Task: estimate the r2SCAN+rVV10 result for alpha-silver antimony disulfide in C2/c.
Answer: net moment 0.00 μB/atom

Q: What does DFT (r2SCAN) give for monoclinic Te2O5 (tellurium pentoxide) in P2_1?
A: The net moment is 0.00 μB/atom.

Task: estimate the vdW-DF-cx result for monoclinic Sn5Se6 in C2/m.
Answer: net moment 0.00 μB/atom

Q: What does hybrid DFT (HSE06) give for triclinic Bi4P6Se18 in P-1?
A: The computed least direct gap is 2.14 eV.

Task: estimate the DFT (r2SCAN) result for Heusler SnCo2Sc.
Answer: net moment 0.00 μB/atom
In experiments on it, the saturation moment per atom is 0.255 μB (at 4.2 or 5 K).

Task: estimate the DFT (r2SCAN) result for Mg2SCl2 in P-3m1.
Answer: bulk modulus 23 GPa

Task: estimate the DFT (r2SCAN) result for monoclinic Ga3InN4 in Cm.
Answer: net moment 0.00 μB/atom

Task: estimate the r2SCANh result for N-Nb2O5 in C2/m.
Answer: computed band gap 2.96 eV
When Nb2O5 (phase not stated) is measured, the band gap is 3.4 eV (approximate).

Task: estimate the r2SCAN+U result for trigonal Ti2MnSr3O9 in P-3m1.
Answer: bulk modulus 188 GPa

Q: What does DFT (r2SCAN) give for orthorhombic InPt4Sc3 in Pmma?
A: The shear modulus is 39 GPa and the Young's modulus is 107 GPa.

Q: What does DFT (r2SCAN) give for a (101)-oriented orthorhombic MoTiB surface in Cmcm?
A: The work function is 4.50 eV.

Task: estimate the DFT (r2SCAN) result for monoclinic Hf4C3 in C2/c.
Answer: energy of formation -1.00 eV/atom

Q: What does r2SCAN+rVV10 give for Ag2In2Te3S in C2?
A: The lattice thermal conductivity along a at 300 K by the Boltzmann equation in r2SCAN is 0.84 W/(m K), the lattice thermal conductivity along b at 300 K by the Boltzmann equation in r2SCAN is 0.88 W/(m K), the lattice thermal conductivity along c at 300 K by the Boltzmann equation in r2SCAN is 0.75 W/(m K), the free path beyond which half of the heat is carried at 300 K by the Boltzmann equation in r2SCAN is 30.9 nm, the mean lattice thermal conductivity with one isotope of each element at 300 K by the Boltzmann equation in r2SCAN is 0.80 W/(m K) and the share of the heat-carrying phonons' scattering that is by four-phonon collisions in r2SCAN with dispersion forces at 300 K is 29.1 %.

Q: What does hybrid DFT (HSE06) give for monoclinic Al2Se3 (aluminium selenide) in Cc?
A: The energy of formation is -0.99 eV/atom.
As measured, it has a formation enthalpy of -566.8 kJ/mol (powder, 298 K, tabulated standard enthalpy of formation).

Task: estimate the Boltzmann equation in r2SCAN+rVV10 result for tetragonal Sn4CaTe5 in I4/mmm.
Answer: share of the lattice thermal conductivity that is tunnelling between modes at 300 K by the Boltzmann equation in r2SCAN 19.38 %, ratio of the best direction's lattice thermal conductivity to the worst's at 300 K by the Boltzmann equation in r2SCAN 2.06, lattice thermal conductivity in its worst direction at 300 K by the Boltzmann equation in r2SCAN 0.84 W/(m K), mean width of the phonons, as a share of their frequency, at 300 K by the Boltzmann equation in r2SCAN 6.56 % and mean lattice thermal conductivity in r2SCAN with dispersion forces at 300 K 1.43 W/(m K)

Q: What does Boltzmann equation in r2SCAN+rVV10 give for tetragonal AlInCu2Te4 in I-4?
A: The share of the lattice thermal conductivity that is tunnelling between modes at 300 K by the Boltzmann equation in r2SCAN is 0.89 %, the ratio of the best direction's lattice thermal conductivity to the worst's at 300 K by the Boltzmann equation in r2SCAN is 1.07, the lattice thermal conductivity in its worst direction at 300 K by the Boltzmann equation in r2SCAN is 7.88 W/(m K), the mean width of the phonons, as a share of their frequency, at 300 K by the Boltzmann equation in r2SCAN is 1.18 % and the mean lattice thermal conductivity at 300 K by the Boltzmann equation in r2SCAN is 8.27 W/(m K).